r2SCAN meta-GGA gives Sr3NiRu2O9 [C2/c, no. 15] a largest altermagnetic splitting of 0.17 eV, a mean altermagnetic splitting of 0.023 eV and a lead of the best altermagnetic order over the best other of 29.5 meV per magnetic atom.

DFT (PBE) gives Li2BeCl4 [Ama2, no. 40] a calculated band gap of 5.40 eV.

r2SCAN+U+rVV10 predicts that Tl3Fe2Cl9 [P-3m1] has a net moment of 0.00 μB/atom.

DFT (PBE) gives VB [Pnma] a volume of 9.1 Å³/atom. Experimentally, VB (Cmcm) has a volume of 9.43 Å³/atom (diffraction).

r2SCAN meta-GGA predicts that Cs2TlGaF6 [Fm-3m, no. 225] has a bulk modulus of 42 GPa.

r2SCAN+rVV10 predicts that PtBrCl [Cm, no. 8] has a density of 6.99 g/cm³, an energy above competing phases of 70 meV/atom and a cohesive energy of 3.35 eV/atom.

r2SCANh predicts that Sr2HfTiO6 [Fm-3m] has an energy of formation of -3.55 eV/atom.

r2SCAN meta-GGA predicts that TlBiF4 [P4/mmm, no. 123] has an energy of formation of -2.36 eV/atom.